SevenNet-l3i5+D3(BJ) (machine-learned potential) predicts that I substituting for Se in Zn7S4Se3 (space group R3) (1 in 6) has an energy of substitution of 0.29 eV.

DFT (PBEsol) predicts that BaAg2Al (space group R-3m) has a mean density of states in a window of roughly ±0.2 eV centred on EF of 0.550 states/eV per atom, a mean carrier speed at the Fermi energy of 5.755 10⁵ m/s, a GH of 19.72 GPa, a VRH Young's modulus of 51.79 GPa, an elastic stiffness constant C11 of 97.27 GPa and an elastic stiffness constant C12 of 37.73 GPa.

DFT (r2SCAN) gives OsW2Te4 (space group P-1) a cell volume per atom of 26.0 Å³/atom.

DFT (r2SCAN) predicts that RuMoNb6 (space group Pm-3) has a mean density of states in a window of roughly ±0.4 eV centred on EF of 0.945 states/eV per atom.

DFT (PBEsol) gives the (11-20) surface of KCaSbI6 (space group P312) (11.8 Å film) a surface energy γ of 0.18 J m⁻².

DFT (r2SCAN) gives B substituting for Al in Ga3AlN2P2 (space group Amm2) (1 in 4) a unit cell dimension a of 3.458 Å, a lattice parameter b of 7.010 Å, a lattice constant c of 9.788 Å, a mean dopant–neighbour distance over the 2 closest atoms of 1.716 Å and a per-atom volume change ΔV/V0 of -2.983 %.

MVS gives the (10-11) surface of Rb2Sb2Al2O7 (space group P-3m1) (12.7 Å film) an ionization potential of 5.04 eV.

hybrid DFT (HSE06) predicts that a neutral Te vacancy (site 5 of 7) in CdZn6Te7 (space group R3m) (42-atom cell) has an avg. 1NN radial relaxation around the defect (+ outward, − inward) of -0.042 Å and a displacement d_max of the most displaced host atom of 1.181 Å.

DD-RSH-CAM predicts that a neutral P_i center in Al3PAs2 (space group I-4m2) (30-atom simulation cell) (remark: doubtful: the moment doesn't fit the electron count, so bands are partly filled on this k-mesh) has a calculated maximum bandgap in the neighbourhood of the Fermi energy of 0.882 eV, a calculated energy gap between occupied and unoccupied states of 0.000 eV, a total magnetic moment per cell of 0.501 μB and a largest local magnetic moment (spin contribution) of 0.109 μB.

DFT (r2SCAN) predicts that a (110)-oriented film of Zn3YCa2 (~8 Å thick, outermost Ca replaced by Sr) has a workfunction of 3.10 eV.

DFT (r2SCAN) predicts that a neutral V_Pd center in CuPdTe4 (space group P2/m) (24-atom simulation cell) (remark: doubtful: the cells may differ in a second way, such as a distortion that only some of them made, so their differences needn't come from the stated change) has an avg. 1NN radial relaxation around the defect (+ outward, − inward) of 0.267 Å and a displacement d_max of the most displaced host atom of 0.483 Å.

HSEsol gives N substituting for S in Hf2CS (space group R3m) (6.25% N) a mean density of states in a window of roughly ±0.4 eV centred on EF of 0.072 states/eV per atom.

BEEF-vdW predicts that NaLi2Ba3SbBi2 (space group Amm2) has a hole eff. mass (directional harmonic avg.) of 0.203 mₑ and an excess enthalpy over a mechanical mixture of P-62m Na3Ba3SbBi2 and P-62m Li3Ba3SbBi2 of -0.377 meV/atom.

DFT (r2SCAN) gives a neutral V_Ga center (site 6 of 8) in ordered GaAs0.375Sb0.625 (space group P1) (32-atom simulation cell) a mean density of states in a window of roughly ±0.4 eV centred on EF of 0.216 states/eV per atom.

DFT (r2SCAN) gives Zn3Pt (space group I4/mmm) a mean density of states in a window of roughly ±0.2 eV centred on EF of 0.218 states/eV per atom and a mean carrier speed at the Fermi energy of 10.28 10⁵ m/s.

DD-r2SCANH gives a neutral Cl_i center in MnCs3Cl5 (space group I4/mcm) (36-atom simulation cell) a calculated energy gap between occupied and unoccupied states of 3.826 eV, a total magnetic moment per cell of 19 μB and a largest local magnetic moment (spin contribution) of 4.525 μB.

HSE12 predicts that the (11-20) surface of V4AgGaC2 (space group P-6m2) (5.8 Å film) (remark: doubtful) has a calculated minimum vertical band gap of 0.291 eV.

hybrid DFT (HSE06) predicts that Al6Ni3CoW6 (space group P-6) (remark: doubtful: it includes the strain energy of another functional's geometry) has an excess enthalpy over a mechanical mixture of P-62m W3Co2Al3 and P-62m W3Ni2Al3 of 9.366 meV/atom.

hybrid DFT (HSE06) predicts that an AlPtY2(110) slab (space group P4/mmm) (10.0 Å thick film) has a mean density of states in a window of roughly ±0.2 eV centred on EF of 0.496 states/eV per atom.

hybrid DFT (HSE06) predicts that CrAg2Br6 (space group R-3) has a calculated band gap of 0.00 eV.

vdW-DF-cx predicts that Al substituting for Bi in SrBi2O6 (space group P-31m) (1 in 6) has a total magnetic moment per cell of 2 μB and a largest local magnetic moment (spin contribution) of 0.312 μB.

DFT (PBEsol) predicts that a zinc silicate(100) slab (space group I-42m) (7.1 Å thick film) has a surface energy γ of 0.90 J m⁻².

MACE-MPA-0 (machine-learned potential) predicts that BiLaMgBaO5 (space group Imm2) has a ΔEf of -2.57 eV/atom.

DFT (r2SCAN) gives Sn substituting for Al (site 1 of 6) in RhCu3Al6 (space group P3m1) (1 in 18) a mean density of states in a window of roughly ±0.4 eV centred on EF of 0.199 states/eV per atom.

DFT (r2SCAN) predicts that Cs3H2Br (space group P-3m1) has a unit cell dimension a of 4.745 Å and a lattice constant c of 11.69 Å.

r2SCAN+SOC predicts that a Pt4Mo(110) slab (space group I4/mmm) (7.7 Å thick film) has a mean density of states in a window of roughly ±0.2 eV centred on EF of 0.991 states/eV per atom.

DFT (r2SCAN) predicts that a V3Se4(0001) slab (space group P6_3/m) (8.3 Å thick film) has a net magnetization of 1.00 μB/atom.

DFT (PBEsol) predicts that an I_Se center (site 1 of 8) in a sheet of ordered Hf0.5Ti0.5TaSe4 (substitution level 1/32) (remark: doubtful) has a workfunction of 5.08 eV.

BEEF-vdW gives a Ga2I3(100) slab (space group P2_1/c) (12.8 Å thick film) an ionization potential of 5.86 eV.

r2SCAN+rVV10 predicts that a Sn_In center (site 2 of 6) in In6NP3As2 (space group Pm) (substitution level 1/12) has an energy of substitution of 0.53 eV.

Experiment gives PdSeO3 (P21/m) a volume of 15.14 Å³/atom (193 K, diffraction). rev-vdW-DF2 predicts that palladium selenite (space group P2_1/m) has a cell volume per atom of 15.1 Å³/atom.

DFT (r2SCAN) predicts that W3Cr2Sc (space group Cm) has an average distance d_avg from Cr to the 12 nearest atoms of 2.783 Å and an average distance d_avg from W to the 12 nearest atoms of 2.818 Å.